Simulation summary

crystal & space group & system & functional & remark & result & measured \\
\hline
CsNa2BiSe4 (cesium sodium bismuth selenide) & I-42m, #121 & - & DFT-LDA & doubtful & hole conductivity effective mass (directional harmonic mean) 0.592 m₀ & - \\
Au2Pb intermetallic & Fd-3m, #227 & biaxial ε∥ = -1%, (001) plane & r²SCAN & - & V/N 22 A^3/atom & unstrained Au2Pb (Fd-3m): volume = 20.75 Å³/atom (diffraction) \\